compound  space group  case  functional  theoretical smallest direct gap [eV]  expt.
phosphorus pentaselenide  Fdd2, No. 43  -2.4% biaxial strain in the (100) plane  optB88-vdW  0.315  -
cubic zirconium dioxide  Fm-3m, No. 225  -  HSE06  5.491  ZrO2 (monoclinic, P21/c): smallest direct gap 5.3 eV (electron energy loss spectroscopy)
In6TeSSe4  -  sheet  PBE  1.469  -
γ-germanium(IV) nitride  -  -  HSE06@PBE  3.404  -
ordered WS0.5Se0.5Te  P3m1, No. 156  at 2 GPa  r²SCAN+rVV10  1.242  -
BeCd2S2Se  P3m1, No. 156  -  GLLB-SC  2.007  -
gallium sesquisulfide  Imm2, No. 44  at 2 GPa  HSE06@PBE  2.864  Ga2S3 (Cc) at ambient pressure: band gap 3.2 eV
antimony triselenide  C2/m, No. 12  -  r²SCANh  1.280  Sb2Se3 (phase not stated): smallest direct gap 1.17 eV (polycrystal, stoichiometric)